## La-Au-Ga compound La3AuGa2 (P4/mmm), -2.25% (001) biaxial strain, out-of-plane dimension fixed
PBEsol results
average DOS within approximately ±0.2 eV of the Fermi level: 0.821 states/eV per atom
energy relative to the unstrained structure: 11.60 meV per atom
average in-plane normal stress (+ tensile, − compressive): -3.381 GPa

## rubidium lithium bromide (RbLiBr2) (Immm), at 3 GPa
r2SCAN results
softest optical mode frequency at q = 0 (negative if unstable): 46.04 1/cm
one-third of the trace of the high-frequency dielectric tensor: 2.787
orientationally averaged refractive index in the long-wavelength limit: 1.669

## zirconium tantalum boride (ZrTaB4) (Immm)
r2SCAN results
formation energy from the elements: -0.88 eV atom⁻¹

## Ti-Li compound Ti2Li (I4/mmm)
OFR2 results
computed band-gap energy: 0.00 eV

## Si6GeC5 (P31m)
MACE-MPA-0 (machine-learned potential) results
volume per atom: 12.2 A^3/atom

## SrZrAs2O8 (C2/m), at 8 GPa
revPBE0 results
computed band-gap energy: 6.40 eV

## RbLiHgTe (F-43m)
HSE06 results
formation energy from the elements: -0.63 eV atom⁻¹

## Sr-Ir-Cu-Zn compound SrIrCuZn (R3m), -0.5% [1-100] uniaxial strain
mBEEF results
average DOS within approximately ±0.2 eV of the Fermi level: 0.418 states/eV per atom
avg. Fermi velocity vF: 5.024 10⁵ m/s

## calcium magnesium oxide (CaMgO2) (P4/nmm)
AM05 results
volume per atom: 12.7 A^3/atom

## barium calcium selenide (Ba3CaSe4) (P4/mmm), -3% [110] uniaxial strain
HSE06 results
computed Eg^dir: 2.672 eV

## titanium platinum silicide (TiPtSi) (P6_3mc)
PBEsol results
remark: without LO-TO splitting
highest phonon wavenumber at q = 0 (without LO–TO splitting): 346 1/cm

## La-Ag-Zn-Al compound LaAgZnAl2 (I-4m2)
BLYP results
computed band-gap energy: 0.00 eV

## LuScO2 (R-3m)
PBEsol results
incompressibility: 131 GPa

## InGaAsP (P-4m2), -0.75% uniaxial strain along [001]
HISS results
remark: without LO-TO splitting
highest phonon wavenumber at q = 0 (without LO–TO splitting): 367 1/cm

## Hf2Mo2C3N (Pmmm)
PET-OMAD-S (machine-learned potential) results
remark: without LO-TO splitting
highest phonon wavenumber at q = 0 (without LO–TO splitting): 716 1/cm

## CsNaLiSb (R3m)
PET-OMAD-S+D3(BJ) (machine-learned potential) results
incompressibility: 15 GPa

## niobium tungsten molybdenum carbide (Nb2WMoC4) (P3m1)
r2SCAN+SOC results
formation energy from the elements: -0.22 eV atom⁻¹

## Rb2SCl6 (Fm-3m), +1% uniaxial strain along [111]
r2SCAN results
cell parameter a: 9.971 Å
volumetric mass density: 2.786 g cm⁻³
mean distance to the closest neighbouring atom: 2.597 Å
shortest Rb–X distance (X in the first shell): 3.515 Å
maximum first-shell bond length around rubidium: 3.546 Å
mean transverse normal strain: -0.206 %

## silver fluoride (AgF2) (P2_1/c), (001) plane strained biaxially by +0.5%
PBEsol results
average DOS within approximately ±0.2 eV of the Fermi level: 0.441 states/eV per atom
energy relative to the unstrained structure: 0.062 meV per atom
average in-plane normal stress (+ tensile, − compressive): 0.130 GPa

## Hf-Ir-Al compound Hf2IrAl3 (R-3m)
SCAN results
computed band-gap energy: 0.00 eV

## YMnRuSi2 (I-4m2)
vdW-DF-cx results
net magnetization: 0.53 μB per atom

## WZ InAs
r2SCAN results
volume per atom: 28.5 A^3/atom
expt.: InAs (F-43m): volume = 27.79 Å³/atom (diffraction)

## La-Zn-Sn compound La3Zn2Sn (P4/mmm)
SevenNet-l3i5 (machine-learned potential) results
incompressibility: 45 GPa

## SrMgSbH (P3m1)
LDA results
volume per atom: 21.7 A^3/atom